DFT results

LiZnP (F-43m) by DFT (PBEsol) => longitudinal sound velocity v_l (polycrystalline) 6.191 km s⁻¹, S-wave velocity of the polycrystalline material 3.830 km s⁻¹, θ_D^el 507.4 K
cubic RuCuAl (F-43m) by DFT (PBEsol) => longitudinal sound velocity v_l (polycrystalline) 4.994 km s⁻¹, S-wave velocity of the polycrystalline material 1.431 km s⁻¹, θ_D^el 198.3 K
rock-salt InN (Fm-3m) by DFT (PBEsol) => longitudinal sound velocity v_l (polycrystalline) 6.112 km s⁻¹, S-wave velocity of the polycrystalline material 3.504 km s⁻¹, θ_D^el 498.6 K; vs experiment: InN (P63mc): Debye temperature 660 K (calorimetric, fit over narrow temperature range, heat capacity Debye fit)
cubic BaBi3 (Pm-3m) by PET-OMAD-S (machine-learned potential) => longitudinal sound velocity v_l (polycrystalline) 2.720 km s⁻¹, S-wave velocity of the polycrystalline material 1.446 km s⁻¹, θ_D^el 150.9 K
Li2CN2 (I4/mmm), +3% biaxial strain in the (001) plane by DFT (PBEsol) => longitudinal sound velocity v_l (polycrystalline) 6.608 km s⁻¹, S-wave velocity of the polycrystalline material 3.162 km s⁻¹, θ_D^el 461.1 K
cubic Na4H3Cl (Pm-3m) by DFT (PBE) => longitudinal sound velocity v_l (polycrystalline) 5.430 km s⁻¹, S-wave velocity of the polycrystalline material 3.290 km s⁻¹, θ_D^el 414.4 K
cubic LaPb3 (Pm-3m), under 4 GPa by PET-OMAD-S (machine-learned potential) => longitudinal sound velocity v_l (polycrystalline) 2.628 km s⁻¹, S-wave velocity of the polycrystalline material 0.984 km s⁻¹, θ_D^el 110.3 K
trigonal YScGaN3 (P3m1), ε_biax = -1.5% in the (0001) plane by DFT (PBEsol) => longitudinal sound velocity v_l (polycrystalline) 7.551 km s⁻¹, S-wave velocity of the polycrystalline material 3.984 km s⁻¹, θ_D^el 590.6 K
cubic Na2S, ε_biax = -1% in the (001) plane by DFT (PBEsol) => longitudinal sound velocity v_l (polycrystalline) 5.428 km s⁻¹, S-wave velocity of the polycrystalline material 3.120 km s⁻¹, θ_D^el 365.3 K
rhombohedral ordered Ga0.5Al0.5N (R3m), ε_biax = +1.6% in the (0001) plane by DFT (PBEsol) => longitudinal sound velocity v_l (polycrystalline) 8.352 km s⁻¹, S-wave velocity of the polycrystalline material 4.882 km s⁻¹, θ_D^el 719.9 K
AlSb (F-43m), +1.5% biaxial strain in the (001) plane by DFT (PBEsol) => longitudinal sound velocity v_l (polycrystalline) 4.622 km s⁻¹, S-wave velocity of the polycrystalline material 2.632 km s⁻¹, θ_D^el 281.6 K; vs experiment: unstrained AlSb (F-43m): longitudinal speed of sound 4.85 km/s (298 K), transverse speed of sound 2.84 km/s, Debye temperature 292 K
NaCl-type SnSb by PET-OMat-S (machine-learned potential) => longitudinal sound velocity v_l (polycrystalline) 3.483 km s⁻¹, S-wave velocity of the polycrystalline material 1.932 km s⁻¹, θ_D^el 207.4 K; vs experiment: SnSb (rhombohedral, incommensurately modulated superlattice, R-3m): Debye temperature 208 K (calorimetric, specific heat)
SnOS (P213) by PET-OMAD-S (machine-learned potential) => longitudinal sound velocity v_l (polycrystalline) 4.886 km s⁻¹, S-wave velocity of the polycrystalline material 2.130 km s⁻¹, θ_D^el 286.7 K
tetragonal TaGa3 (I4/mmm), in the TaAl3 lattice by DFT (r2SCAN) => longitudinal sound velocity v_l (polycrystalline) 4.983 km s⁻¹, S-wave velocity of the polycrystalline material 2.933 km s⁻¹, θ_D^el 386.9 K
cubic Mg2Sn, under 1.5 GPa by PET-OMAD-S (machine-learned potential) => longitudinal sound velocity v_l (polycrystalline) 4.526 km s⁻¹, S-wave velocity of the polycrystalline material 2.484 km s⁻¹, θ_D^el 283.2 K; vs experiment: Mg2Sn (Fm-3m) at ambient pressure: Debye temperature 240 K (300 K)
orthorhombic Li2PdO2 (Immm), under uniaxial strain of -0.75% in the [010] direction by DFT (PBEsol) => longitudinal sound velocity v_l (polycrystalline) 5.755 km s⁻¹, S-wave velocity of the polycrystalline material 3.075 km s⁻¹, θ_D^el 471.1 K
tetragonal HfGeO4 (I41md) by DFT (PBEsol) => longitudinal sound velocity v_l (polycrystalline) 6.678 km s⁻¹, S-wave velocity of the polycrystalline material 3.596 km s⁻¹, θ_D^el 538.2 K
CsCl-type CsBr (Pm-3m), at 4 GPa by PET-OMAD-S (machine-learned potential) => longitudinal sound velocity v_l (polycrystalline) 3.247 km s⁻¹, S-wave velocity of the polycrystalline material 1.780 km s⁻¹, θ_D^el 185.7 K; vs experiment: CsBr (CsCl structure, Pm-3m) at ambient pressure: longitudinal speed of sound 2.464 km/s (polycrystal, derived from elastic constants and density, VRH average); CsBr (CsCl type, Pm-3m) at ambient pressure: transverse speed of sound 1.413 km/s (single crystal, 286 K, Hill average of single-crystal constants, ultrasonic pulse); CsBr (Pm-3m) at ambient pressure: Debye temperature 145 K (single crystal)
cubic Ti3BPb (Pm-3m) by PET-OMAD-S (machine-learned potential) => longitudinal sound velocity v_l (polycrystalline) 5.366 km s⁻¹, S-wave velocity of the polycrystalline material 3.035 km s⁻¹, θ_D^el 398.4 K
MgO (Fm-3m), -1.5% biaxial strain in the (001) plane by DFT (PBEsol) => longitudinal sound velocity v_l (polycrystalline) 9.757 km s⁻¹, S-wave velocity of the polycrystalline material 6.026 km s⁻¹, θ_D^el 945.1 K; vs experiment: unstrained MgO (Fm-3m): longitudinal speed of sound 9.771 km/s (polycrystal, 99.95% dense, 295 K, ultrasonic interferometry), transverse speed of sound 6.03 km/s (295 K, Voigt-Reuss-Hill average of measured elastic constants); unstrained MgO (periclase, Fm-3m): Debye temperature 946 K (single crystal)
monoclinic Ga2AlP2N (Cm) by DFT (PBEsol) => longitudinal sound velocity v_l (polycrystalline) 6.796 km s⁻¹, S-wave velocity of the polycrystalline material 3.864 km s⁻¹, θ_D^el 499.9 K
ScNi (Pm-3m), at 12 GPa by PET-OMAD-S (machine-learned potential) => longitudinal sound velocity v_l (polycrystalline) 6.103 km s⁻¹, S-wave velocity of the polycrystalline material 2.976 km s⁻¹, θ_D^el 414.1 K
rock-salt PbSe (Fm-3m) by DFT-LDA => longitudinal sound velocity v_l (polycrystalline) 3.424 km s⁻¹, S-wave velocity of the polycrystalline material 1.915 km s⁻¹, θ_D^el 210.3 K; vs experiment: longitudinal speed of sound 3220 m/s (NaCl type), transverse speed of sound 1750 m/s (300 K, ultrasonic pulse-echo), Debye temperature 153 K (rock salt, ceramic, calorimetric, low-temperature heat capacity)
tetragonal InAl2BN4 (P-42m), under uniaxial strain of -2% in the [001] direction by DFT (PBEsol) => longitudinal sound velocity v_l (polycrystalline) 8.785 km s⁻¹, S-wave velocity of the polycrystalline material 4.942 km s⁻¹, θ_D^el 756.4 K
cubic TiLi2Al (Fm-3m) by MACE-MPA-0 (machine-learned potential) => longitudinal sound velocity v_l (polycrystalline) 6.978 km s⁻¹, S-wave velocity of the polycrystalline material 4.551 km s⁻¹, θ_D^el 607.3 K
InAlN2 (R3m), -3% biaxial strain in the (0001) plane by DFT (PBEsol) => longitudinal sound velocity v_l (polycrystalline) 7.134 km s⁻¹, S-wave velocity of the polycrystalline material 3.622 km s⁻¹, θ_D^el 523.1 K
cubic CdO (Fm-3m), under 8 GPa by DFT (PBEsol) => longitudinal sound velocity v_l (polycrystalline) 5.469 km s⁻¹, S-wave velocity of the polycrystalline material 2.527 km s⁻¹, θ_D^el 366.0 K; vs experiment: CdO (NaCl type, Fm-3m) at ambient pressure: Debye temperature 255 K (298 K, diffraction, X-ray Debye-Waller factors)
w-BN (P63mc), ε_biax = -2.4% in the (10-10) plane by DFT (PBEsol) => longitudinal sound velocity v_l (polycrystalline) 16.60 km s⁻¹, S-wave velocity of the polycrystalline material 10.69 km s⁻¹, θ_D^el 1963 K; vs experiment: unstrained BN (w-BN (wurtzite), P63mc): Debye temperature 1460 K; unstrained BN (wurtzite, P63mc): longitudinal speed of sound 16000 m/s (orientational average, inelastic X-ray scattering), transverse speed of sound 11450 m/s (orientational average, inelastic X-ray scattering)
rock-salt LiCl (Fm-3m) by PET-OMAD-S (machine-learned potential) => longitudinal sound velocity v_l (polycrystalline) 5.484 km s⁻¹, S-wave velocity of the polycrystalline material 3.283 km s⁻¹, θ_D^el 427.1 K; vs experiment: longitudinal speed of sound 5.256 km/s (rock salt, 295 K, Hill average of single-crystal constants, ultrasonic pulse), transverse speed of sound 3.052 km/s (rock salt, 295 K, Hill average of single-crystal constants, ultrasonic pulse), Debye temperature 420 K (from measurements near half the Debye temperature)
rock-salt NaF (Fm-3m) by DFT (PBEsol) => longitudinal sound velocity v_l (polycrystalline) 5.713 km s⁻¹, S-wave velocity of the polycrystalline material 3.365 km s⁻¹, θ_D^el 478.1 K; vs experiment: longitudinal speed of sound 5.666 km/s (isotropic speed), transverse speed of sound 3.33 km/s (cubic, single crystal, 298 K), Debye temperature 492 K (NaCl structure, from elastic constants, near 0 K)
TiSi3C4 (P-4m2), -2% biaxial strain in the (001) plane by DFT (PBEsol) => longitudinal sound velocity v_l (polycrystalline) 9.721 km s⁻¹, S-wave velocity of the polycrystalline material 4.750 km s⁻¹, θ_D^el 721.0 K
SiGe7 (P-43m) by PET-OMAD-S (machine-learned potential) => longitudinal sound velocity v_l (polycrystalline) 4.942 km s⁻¹, S-wave velocity of the polycrystalline material 2.863 km s⁻¹, θ_D^el 335.7 K